DFT results

According to DFT-r2SCAN, orthorhombic Ta2NiIrPt2Zn2 in C222 has a mean distance from Ni to its 12 nearest neighbours of 2.741 Å.

As measured, Cu2Se (F-43m) has a volume of 16.60 Å³/atom (diffraction). According to DFT-PBEsol, Cu2Se in Pn-3m has a volume of 23 Å³ per atom.

At the r2SCAN+rVV10 level, Sr2CuRuFe2Si4 in C222 shows a density of states within about 0.2 eV of the Fermi level of 0.527 states/eV per atom, a spin polarisation near the Fermi level of -24.03 % and a largest spin moment on one atom of 2.504 μB.

According to DFT-r2SCAN, tetragonal Ni2CuAl in P4/mmm has a density of states within about 0.2 eV of the Fermi level of 0.253 states/eV per atom, a mean Fermi velocity of 4.623 10⁵ m/s, a Drude plasma energy (mean over directions) of 4.038 eV, a Drude plasma energy (in the basal plane) of 3.471 eV, a Drude plasma energy (along c) of 4.983 eV and a resistivity times mean free path, ρλ (mean over directions) of 18.35 10⁻¹⁶ Ω m².

According to DFT (LDA), tetragonal CaZnGe in P4/nmm (on the lattice of CaZnSn) has a density of states within about 0.2 eV of the Fermi level of 0.236 states/eV per atom.

According to DFT-r2SCAN, tetragonal AgAuGa4 in P4/mmm has a lattice constant a of 4.300 Å, a density of 8.452 g/cm³, a mean distance to the nearest neighbour of 2.646 Å and a mean distance from Au to its 8 nearest neighbours of 2.643 Å.

At the r2SCAN-L level, HfCu2Al in P63/mmc shows a calculated band gap of 0.0 eV.

At the DFT-r2SCAN level, rhombohedral YCdNS in R-3m (remark: doubtful: it includes the strain energy of another functional's geometry) shows a formation energy of -0.9 eV per atom.

According to DFT-PBEsol, Mg3Y6Cu2Ni in Cmmm (-1% biaxial strain in the (010) plane) (remark: without LO-TO splitting) has a highest zone-center phonon frequency of 227 cm⁻¹.

At the vdW-DF3-opt2 level, orthorhombic AuCu in Pmmn shows a density of states within about 0.2 eV of the Fermi level of 0.271 states/eV per atom and a mean Fermi velocity of 10.19 10⁵ m/s.

According to HSE12, trigonal Zn2CdS2Se in P3m1 has a volume of 18 Å³ per atom.

According to PET-MAD-S 1.6+D3(BJ) (machine-learned potential), cubic Fr2TlInCl6 in Fm-3m has a shear modulus (Hill average) of 8.25 GPa, a Young's modulus (Hill average) of 22.10 GPa, an elastic constant C11 of 51.16 GPa, an elastic constant C12 of 8.74 GPa, an elastic constant C44 of 3.84 GPa and a Poisson's ratio (Hill average) of 0.339.

At the DFT-PBEsol level, monoclinic Li5InO4 in P2/m shows a calculated smallest direct gap of 3.446 eV.

According to DFT-HSE06, WCu4Al3 in I4/mmm has a volume of 13 Å³ per atom.

According to PET-MAD-S 1.6+D3(BJ) (machine-learned potential), rhombohedral NaScSeTe in R3m (remark: without LO-TO splitting) has a highest zone-center phonon frequency of 283 cm⁻¹.

According to DFT-PBEsol, rhombohedral Rb2KAu3Bi2 in R-3m (at 1 GPa) (remark: without LO-TO splitting) has a highest zone-center phonon frequency of 163 cm⁻¹.